Crystal  Symmetry  System  Method  Remark  Result  experiment
W-Al compound W2Al3  I4/mmm  -  DFT (r2SCAN)  -  single-crystal elastic constant C33 310.9 GPa; single-crystal elastic constant C44 107.7 GPa; orientationally averaged unscreened plasma frequency 4.350 eV; Drude plasma frequency for light polarized in the basal plane 4.670 eV; c-axis Drude plasma frequency 3.626 eV; product of resistivity and electron mean free path, averaged over directions 13.46 10⁻¹⁶ Ω m²  -
indium gallium phosphide (InGaP2)  R-3m  -  DFT (PBE)  -  volume 19.6 Å³/atom  -
tungsten molybdenum silicide (WMoSi)  F-43m  cell parameters taken from WRuSi  DFT (r2SCAN)  -  density of electronic states g(E) within roughly 0.2 eV on either side of the Fermi level 0.600 states/eV per atom; average band velocity magnitude at EF 5.869 10⁵ m/s  -
In2BP2As  I-4m2  -  DFT (PBEsol)  -  volume 20.8 Å³/atom  -
hafnium zirconium niobium nitride (HfZrNb2N4)  P-6m2  cell parameters taken from HfTaNb2N4  DFT (r2SCAN)  -  density of electronic states g(E) within roughly 0.2 eV on either side of the Fermi level 0.327 states/eV per atom  -
rock-salt BaSe  Fm-3m  -  DFT (PBEsol)  -  cell length a 6.557 Å; D_calc 5.096 g/cm³; nearest-neighbor distance averaged over all atoms 3.279 Å  a = 6.6 Å (cubic, 298 K), density = 5.02 g/cm³ (cubic, 298 K)
rock-salt CsBr  -  -  DFT (PBE)  -  volume 50.5 Å³/atom  -
hafnium nickel germanide (HfNiGe)  F-43m  -  DFT (PBE)  -  ΔHf -0.74 eV per atom  -
cubic ZrC  -  -  DFT (r2SCAN)  without LO-TO splitting  maximum zone-center phonon frequency (no LO-TO splitting) 405 cm^-1  zone-centre TO phonon = 434 cm⁻¹ (zone-centre optical mode, TO and LO not distinguished)
rock-salt HfC  -  -  DFT (PBEsol)  -  density of electronic states g(E) within roughly 0.4 eV on either side of the Fermi level 0.152 states/eV per atom; orientationally averaged unscreened plasma frequency 3.549 eV; product of resistivity and electron mean free path, averaged over directions 27.07 10⁻¹⁶ Ω m²  -
tantalum arsenide (TaAs)  P-62m  -  DFT (PBE)  -  computed bandgap energy 0.00 eV  -
Zn2SO  P-4m2  -  DFT (PBE)  -  volume 15.8 Å³/atom  -
SiSn  R-3m  -  PET-OMAD-S (machine-learned potential)  -  volume 26.5 Å³/atom  -
B20 OsSi  -  -  PET-MAD-S 1.6 (machine-learned potential)  -  isotropic average of the lattice thermal conductivity tensor at room temperature 17.60 W m⁻¹ K⁻¹; Tr(κL)/3 at room temperature with zero isotopic mass variance 17.84 W m⁻¹ K⁻¹  -
AlBP2  P-4m2  -  DFT (PBEsol)  without LO-TO splitting  maximum zone-center phonon frequency (no LO-TO splitting) 666 cm^-1  -
TaTiGe2Si2  F222  -  DFT (r2SCAN)  -  ΔHf -0.37 eV per atom  -
antifluorite Mg2Sn  Fm-3m  -  DFT (PBE)  -  lowest zone-centre optic mode frequency (negative when imaginary) 184.0 cm^-1  -
KInSe2  I4/mcm  -  DFT (PBEsol)  -  polarization-averaged long-wavelength refractive index 2.478  -
HgZn2Se2Te  P3m1  -  mBJ  -  effective mass of electrons 0.13 mₑ  -
α-NaFeO2-type KBiS2  -  -  PET-OMAD-S (machine-learned potential)  -  single-crystal elastic constant C44 26.18 GPa; Voigt-Reuss-Hill Poisson ratio ν_VRH 0.245; polycrystalline P-wave velocity 3.849 km s⁻¹; speed of sound (shear waves, polycrystal) 2.236 km s⁻¹; θD^el 247.5 K  -
SiS2  P3221  -  DFT (PBEsol)  without LO-TO splitting  maximum zone-center phonon frequency (no LO-TO splitting) 535 cm^-1  SiS2 (bulk chain structure of edge-sharing tetrahedra, Ibam): highest zone-centre phonon = 630 cm⁻¹ (Raman)
CaPb3  Pm-3m  -  DFT (PBE)  doubtful: the cell and its end members may not have kept one structure  mixing energy relative to Ca and Pb in the Fm-3m structure -328.1 meV per atom  -
φ-AgIn2  -  pressurized to 4 GPa  WC+SOC  -  density of electronic states g(E) within roughly 0.2 eV on either side of the Fermi level 0.375 states/eV per atom  -
TiSiC2  P-4m2  biaxially strained by +1% in the (110) plane  PET-OMat-S (machine-learned potential)  -  volume 12.0 Å³/atom  -